Computed values

According to DFT-PBEsol, YCu2Si2 (I4/mmm) (remark: without LO-TO splitting) has a top optical phonon of 457 cm⁻¹.
According to DFT-HSE06, BaSrLaHfO6 (Cm) (remark: doubtful: the cell and its end members may not have kept one structure) has an energy of mixing from Ba2LaHfO6 and Sr2LaHfO6 in the C2/m structure of 3.351 meV/atom.
According to MACE-MPA-0 (machine-learned potential), CrNbC2 (Pmm2) has a volume of 10.0 Å³ per atom.
According to DFT-HSE06, SrNb2Si2C (P4/mmm) has a computed band gap of 0.00 eV.
At the DFT-PBEsol level, TaNi (P4/nmm) (lattice parameters set to TaPd values) shows a density of states within about 0.2 eV of the Fermi level of 0.599 states/eV per atom, a mean Fermi velocity of 3.991 10⁵ m/s, a Drude plasma energy (mean over directions) of 4.335 eV, a Drude plasma energy (in the basal plane) of 4.689 eV, a Drude plasma energy (along c) of 3.523 eV and a resistivity times mean free path, ρλ (mean over directions) of 11.56 10⁻¹⁶ Ω m².
According to DFT-r2SCAN, Fe2BiSbO8 (Immm) (+2.4% uniaxial strain along [100], other dimensions held) has a net moment of 0.00 μB per atom.
According to DFT-HSE06, Cs2TaNbO6 (Amm2) has a computed smallest direct gap of 5.069 eV.
At the DFT-r2SCAN level, HgInPSe (R3m) shows a lattice constant a of 4.235 Å, a lattice constant c of 21.15 Å, a density of 6.449 g/cm³ and a mean distance to the nearest neighbour of 2.536 Å.
According to DFT-r2SCAN, CrAs2 (P-6m2) has a lowest optical phonon at the zone centre (negative if imaginary) of 171.0 cm⁻¹.
According to DFT-r2SCAN, ordered Sn0.5Ge0.5S0.5Se0.5 (R3m) ((0001)-plane biaxial strain: +3%) has a strain normal to the (0001) plane of -4.785 %.
According to PET-OMat-S (machine-learned potential), In2N (I4_1/amd) (lattice parameters set to Sc2N values) has a lowest optical phonon at the zone centre (negative if imaginary) of -266.5 cm⁻¹.
According to vdW-DF2, MgScCo4 (F-43m) has a net moment of 0.77 μB per atom.
At the DFT-PBEsol level, RbCuS (I4/mmm) shows a mean electronic relative permittivity of 3.548, a long-wavelength refractive index (mean over directions) of 1.883 and a birefringence (extraordinary less ordinary index) of -0.239.
At the DFT-PBEsol level, Cd2SiO4 (Pbam) shows a volume of 10.8 Å³ per atom.
At the DFT-r2SCAN level, SrLaPSe (R3m) shows a volume of 29.6 Å³ per atom.
At the PET-MAD-S 1.6 (machine-learned potential) level, ordered Ta1.5Nb2.5Pt (Amm2) (+2.4% [010]/[100] shear strain) shows an energy relative to the unstrained cell of 2.395 meV/atom and a shear stress of 1.859 GPa.
At the DFT-r2SCAN level, NbWVC3 (Cm) shows a mean distance from the V site to its 6 nearest neighbours of 2.194 Å.
At the r²SCAN+D3(BJ)-ATM level, SrCaTi2O6 (R3) shows a static permittivity of 16.9. Experimentally, Sr0.5Ca0.5TiO3 (alloy) has a static permittivity of 236 (ceramic, at 1.2 GHz).
According to HSE06+BSE, CaHfGeO5 (C2/c) has a refractive index at 589 nm with excitons of 1.975.
According to DFT-PBEsol, Au5InP (P4/mmm) has a resistivity at 300 K of 31.5 μΩ cm.
At the rVV10 level, MnSe2 (P6_3/mmc) (lattice parameters set to VSe2 values) shows a lowest optical phonon at the zone centre (negative if imaginary) of 15.68 cm⁻¹.
According to DD-RSH-CAM, YScAl2O6 (R-3) has a computed band gap of 8.42 eV.
At the DFT-PBEsol level, CaScPt2Zn (I-4m2) shows a computed band gap of 0.00 eV.
At the HLE17 level, AlN (R3m) shows a computed band gap of 4.80 eV. In the lab, AlN (2H, P63mc) shows a band gap of 6.2 eV (300 K).
At the DFT-r2SCAN level, CuGaTeS (Cc) shows a hole mass (harmonic mean over directions) of 0.288 m_e, a highest zone-centre vibration of the computed cell of 319.7 cm⁻¹ and an energy of mixing from CuGaS2 and CuGaTe2 in the I-42d structure of 39.88 meV/atom.
According to WC, Au3Cu (Pm-3m) (+3.6% [110]/[001] shear strain) (remark: doubtful: the k-mesh, or the interpolation on it, may be too coarse) has a density of states within about 0.2 eV of the Fermi level of 0.307 states/eV per atom and a mean Fermi velocity of 8.577 10⁵ m/s.
According to SevenNet-l3i5 (machine-learned potential), ordered Nb0.5Ta0.5Mo2 (Cmmm) has a shear modulus (Hill average) of 44.59 GPa, a Young's modulus (Hill average) of 125.5 GPa, a Poisson's ratio (Hill average) of 0.408, a longitudinal speed of sound in a polycrystal of 5.112 km/s, a transverse speed of sound in a polycrystal of 2.017 km/s and an elastic Debye temperature of 266.7 K.
According to GFN1-xTB (tight binding), hcp Ir has a volume of 15.4 Å³ per atom. Measurements on Ir (Fm-3m) find a volume of 14.15 Å³/atom (diffraction).
According to SG4, YAlSi2 (P-3m1) (remark: doubtful) has a density of states within about 0.2 eV of the Fermi level of 0.283 states/eV per atom.
According to DFT-HSE06, ordered GaP0.5As0.5 (Cm) has a volume of 21.6 Å³ per atom.
At the N12 level, LuCuO2 (R-3m) shows a mean electron mass of 0.68 electron masses.
According to DFT-PBEsol, InSbO3 (R3m) has a volume of 15.7 Å³ per atom.